Calculated properties

Within HSE06 hybrid DFT, NbScO4 in Cmc21, #36 is found to have a theoretical bandgap of 4.56 eV. Experimentally, NbScO4 (monoclinic wolframite-type, P2/c) has a band gap of 4.8 eV (powder, UV-vis diffuse reflectance).
Ga4Ca3O9 in Cmm2, #35 was studied in HSE06 hybrid DFT, where its net magnetization equals 0.00 Bohr magnetons per atom.
Within r2SCAN meta-GGA, CoTeO4 in P21/c, #14 is found to have an elongation of the equilibrium crystal habit of 1.31, an equilibrium morphology flatness of 1.02, a surface area fraction of the dominant form on the equilibrium crystal shape of 45 %, an average surface energy of the equilibrium crystal shape of 0.913 J m-2, a nanoparticle formation energy (size 5 nm) of -1.052 eV/atom and a particle sphericity from the Wulff construction of 0.91.
Within r2SCAN+rVV10, Ag3(NO3)Se in P213 is found to have a theoretical bandgap of 1.47 eV.
Cu2TiP in I41/amd, #141 was studied in r2SCAN meta-GGA, where its E_f equals -0.63 eV/atom.
Hg2Mg3Se5 in I-4m2, #119 was studied in HSE06 hybrid DFT, where its valence band complexity factor Nv*K* from HSE06 equals 1.2, its HSE06 hole effective mass along the lightest direction equals 0.67 m0, its HSE06 hole effective mass along the heaviest direction equals 20.89 m0, its smallest HSE06 direct gap between the top two valence bands near the band edge equals 0.09 eV, its assured HSE06 complexity factor for holes equals 1.2 and its assured m*_DOS,h (HSE06) equals 1.11 m0.
Within r2SCAN+rVV10, SnNa2O2 in P-1, #2 is found to have a minimum anti-site pair energy of 1.14 eV.
Within r2SCAN meta-GGA, a SnCo3Ti2(10-14) slab in P-3m1, #164 is found to have a surface energy per unit area of 2.10 J m-2.
Within BEEF-vdW against the same mixture relaxed again, Ga16Ir7Zr6 in Fm-3m, #225 (compare: mixture) is found to have a BEEF-vdW energy relative to the mixture of competing phases of 49 meV/atom.
a Bi2GaIn(102) slab in P4/nmm, #129 was studied in r2SCAN+rVV10, where its work function equals 4.17 eV.
MnCd2Te3 in P3m1, #156 was studied in r2SCAN+rVV10, where its B0 equals 42 GPa.
Within r2SCAN meta-GGA, LaKSiS4 in P21, #4 is found to have an E_f of -1.71 eV/atom.